[G0W0 from HSE06] Pb4(BO3)2(SO4) in P21/c, on the r2SCAN structure: calculated VBM–CBM gap = 5.36 eV; vs observed: band gap = 4.03 eV (monoclinic)
[optB86b-vdW] thiospinel zinc thiochromite: calculated VBM–CBM gap = 0.73 eV
[vdW-DF2] brownmillerite-type dicalcium ferrite: calculated VBM–CBM gap = 0.30 eV
[CAM-B3LYP] monoclinic AlVTe2O8 in No. 14, structure from r2SCAN with the rVV10 vdW correction: calculated VBM–CBM gap = 6.97 eV; vs observed: band gap = 2.9 eV (UV-vis diffuse reflectance)
[HSEsol] cubic ordered Ba0.5Sr0.5TiO3 in No. 225: calculated VBM–CBM gap = 3.31 eV; vs observed: Ba0.5Sr0.5TiO3 (alloy, Pm-3m): optical gap = 3.2 eV (film, spin-coated at 8000 rpm on Si, annealed at 850 C, Tauc plot from reflectance)
[mBJ] tetragonal silver gallium disulfide, structure from r2SCAN relaxation: calculated VBM–CBM gap = 2.39 eV; vs observed: band gap = 2.75 eV (298 K)
[DD-r2SCANH with spin-orbit coupling] tetragonal Ag3CuS2 in No. 141, structure from r2SCAN relaxation: calculated VBM–CBM gap = 1.01 eV; vs observed: band gap = 1.05 eV (room-temperature tetragonal, powder, 300 K, diffuse reflectance)
[HSEsol] cubic silicon diphosphate in No. 205: calculated VBM–CBM gap = 8.07 eV
[G0W0 from PBE] orthorhombic lithium indium disulfide in No. 33, structure from r2SCAN relaxation: calculated VBM–CBM gap = 3.63 eV; vs observed: band gap = 3.57 eV (orthorhombic, direct)
[CAM-B3LYP] mixed-valence perovskite CsAuI3, structure from r2SCAN with the rVV10 vdW correction: calculated VBM–CBM gap = 2.70 eV; vs observed: band gap = 1.31 eV (mixed-valence double perovskite, direct)
[HSE06 with spin-orbit coupling] zinc-blende boron monoarsenide, structure from r2SCAN relaxation: calculated VBM–CBM gap = 1.75 eV; vs observed: band gap = 1.82 eV (zincblende)
[optB86b-vdW] BiMn2O5 in Pbam: calculated VBM–CBM gap = 0.79 eV; vs observed: band gap = 1.2 eV (approximate value)
[DD-RSH-CAM] Ba2SmInSe5 in Cmc21, on the r2SCAN+rVV10 structure (remark: 4f levels left out): calculated VBM–CBM gap = 2.41 eV
[DFT (LDA)] tetragonal copper iron diselenide in No. 111: calculated VBM–CBM gap = 0.00 eV
[HSEsol] orthorhombic dysprosium ferrite (remark: 4f levels left out): calculated VBM–CBM gap = 3.52 eV; vs observed: DyFeO3 (Pnma): band gap = 2.1 eV (nanostructure)
[r2SCAN0] orthorhombic K2AgVS4 in No. 70: calculated VBM–CBM gap = 3.29 eV
[r2SCANh] monoclinic zinc tungsten oxide: calculated VBM–CBM gap = 4.20 eV
[vdW-DF2] α-BaZn2As2 in Pnma: calculated VBM–CBM gap = 0.00 eV; vs observed: BaZn2As2 (tetragonal ThCr2Si2-type (beta), I4/mmm): band gap = 0.23 eV (ceramic, four-probe dc conductivity)
[r2SCANh] rock-salt europium sulphide: calculated VBM–CBM gap = 0.00 eV; vs observed: band gap = 1.7 eV (NaCl type)
[DD-RSH-CAM] B3 magnesium monosulfide, structure from r2SCAN relaxation: calculated VBM–CBM gap = 5.60 eV
[an optimally tuned hybrid with spin-orbit coupling] orthorhombic bismuth zinc oxyborate in No. 32, structure from r2SCAN relaxation: calculated VBM–CBM gap = 4.00 eV; vs observed: Bi2ZnB2O7 (phase not stated): band gap = 3.03 eV
[DFT-PBE] cubic rubidium tetrahydridoborate in No. 216: calculated VBM–CBM gap = 6.11 eV
[rev-vdW-DF2] alpha-AgGaO2 in R-3m: calculated VBM–CBM gap = 0.62 eV; vs observed: band gap = 2.38 eV (α, delafossite)
[revPBE] pyrite-type manganese diselenide: calculated VBM–CBM gap = 0.26 eV